| compound | symmetry | system | method | result |
|---|---|---|---|---|
| CaZn(AsO4)(OH) | P212121 | - | a hybrid's calculation of manganese's light (HSE06 ΔSCF on r²SCAN+U's structure, scaled to measurement) | energy of Mn²⁺'s emission 1.56 eV |
| Yb2Zr4Nb4C9 | R-3m | (0001) surface | DFT-r2SCAN | work function 3.73 eV |